crystal; theory; atomic volume [Å3/atom]; expt.
monoclinic strontium zinc tungstate; DFT (PBE); 12.9; volume 12.52 Å³/atom (diffraction)